Calculated properties

compound	symmetry	system	functional	volume [Å³ per atom]	experiment
Ni₃PtSi₄	Cmc2₁	+1.6% uniaxial strain along [010]	WC	12.8	-
O₆PbSrZr₂	Pmm2	-	SevenNet-0 (machine-learned potential)	15.0	-
B33 CuZr	-	-	DFT-PBE	17.7	-
Li₂Na₂SeTe	R3m	-	DFT-PBEsol	24.7	-
WTi3O8	C2/m	+2.25% biaxial strain in the (010) plane	CHGNet 0.3.0 (machine-learned potential)	11.3	-
cubic NaO₃Ta	Pm3̄m	+3% biaxial strain in the (001) plane	DFT-r2SCAN	12.9	unstrained NaO3Ta (Pm-3m): volume 12.15 Å³/atom (diffraction)
Ba₃O₉Sn₂Ti	P4/mmm	-1.6% biaxial strain in the (100) plane	DFT-r2SCAN	13.4	-
O₄SnZn₃	P3m1	-	DFT-PBE	13.9	-